{"compound": "Li3Au", "space_group": "Fm-3m", "method": "PBE+D4", "bulk modulus B [GPa]": 37}
{"compound": "ordered Mg0.75Cd0.25O", "space_group": "Pm-3m", "method": "PBEsol", "remark": "without LO-TO splitting", "highest phonon wavenumber at q = 0 (without LO–TO splitting) [cm^-1]": 568}
{"compound": "ordered Sn0.125Si0.375Ge0.5", "space_group": "P3m1", "method": "PET-MAD-S 1.6 (machine-learned potential)", "volume per atom [Å³ per atom]": 23.1}
{"compound": "InScO3", "space_group": "R32", "system": "at 4 GPa", "method": "PBEsol", "volume per atom [Å³ per atom]": 11.9}
{"compound": "α-quartz silicon(IV) oxide", "space_group": "P3221", "system": "(0001) plane strained biaxially by +0.8%", "method": "PBE", "volume per atom [Å³ per atom]": 13.6, "experiment": "unstrained SiO2 (P3121): volume = 12.58 Å³/atom (diffraction)"}
{"compound": "GeSb7", "space_group": "R3m", "method": "PBE", "minimum optical phonon frequency ω_min at the Γ point (imaginary modes negative) [cm^-1]": 43.67}
{"compound": "AgGdSSe", "space_group": "I41md", "method": "PBEsol", "calculated VBM–CBM gap [eV]": 0.66}
{"compound": "ordered GaP0.75As0.25", "space_group": "Amm2", "system": "at 6 GPa", "method": "PBE", "minimum optical phonon frequency ω_min at the Γ point (imaginary modes negative) [cm^-1]": 60.72, "average high-frequency dielectric constant": 10.68, "mean long-wavelength refractive index": 3.268}
{"compound": "Sn2SSeTe2", "space_group": "P3m1", "method": "LDA", "remark": "doubtful: it includes the strain energy of another functional's geometry", "ΔE_f [eV per atom]": -0.07}
{"compound": "GaScYN3", "space_group": "P3m1", "method": "HSE06", "calculated minimum direct energy gap [eV]": 2.929}
{"compound": "tetragonal PbTiO3", "space_group": "P4mm", "system": "+1.5% uniaxial strain along [110]", "method": "PBE", "static k value": 35.9, "experiment": "unstrained PbTiO3 (perovskite, P4mm): static permittivity = 200 (approximate value)"}
{"compound": "GaN", "space_group": "P63/mmc", "method": "WC", "energy relative to wurtzite [meV per atom]": 575.0}
{"compound": "AlGaNP", "space_group": "P3m1", "method": "vdW-DF-cx", "ΔE_f [eV per atom]": -0.49}
{"compound": "Y3InN4", "space_group": "R-3m", "method": "SevenNet-0 (machine-learned potential)", "volume per atom [Å³ per atom]": 14.4}
{"compound": "SrPt5", "space_group": "P6/mmm", "method": "PW91", "density of states within about 0.2 eV of the Fermi energy [states/eV per atom]": 0.578}
{"compound": "omega-elemental tantalum", "method": "PET-OMat-S (machine-learned potential)", "bulk modulus B [GPa]": 186, "experiment": "Ta (Im-3m): bulk modulus = 196 GPa (single crystal, 298 K, ultrasonic pulse superposition)"}
{"compound": "InB2N3", "space_group": "P-6m2", "method": "rev-vdW-DF2", "volume per atom [Å³ per atom]": 11.7}
{"compound": "NbSi5C6", "space_group": "P3m1", "system": "(0001) plane strained biaxially by -1.6%", "method": "PBEsol", "calculated VBM–CBM gap [eV]": 0.00}
{"compound": "MnO", "space_group": "R-3m", "system": "-3% biaxial strain in the (0001) plane", "method": "PBE", "magnetic moment per atom [μB/atom]": 0.00}
{"compound": "SnTiBa2O6", "space_group": "Pmm2", "system": "+1% [001] uniaxial strain", "method": "PBE", "calculated VBM–CBM gap [eV]": 1.77}
{"compound": "Sn2Ag3Au3", "space_group": "Amm2", "method": "MACE-MPA-0 (machine-learned potential)", "polycrystalline shear modulus in the Voigt-Reuss-Hill approximation [GPa]": 12.14, "polycrystalline Young's modulus (Hill) [GPa]": 34.56}
{"compound": "TbLa3V8As8", "space_group": "P4/mmm", "method": "PBE", "ΔE_f [eV per atom]": -0.79}
{"compound": "Pt3NiGe2Si2", "space_group": "Pm", "method": "MACE-MPA-0 (machine-learned potential)", "volume per atom [Å³ per atom]": 15.3}
{"compound": "tin(IV) oxide", "space_group": "P3221", "method": "HSE06@PBE", "calculated VBM–CBM gap [eV]": 3.29, "experiment": "SnO2 (phase not stated): band gap = 3.5 eV (before swift heavy ion irradiation)"}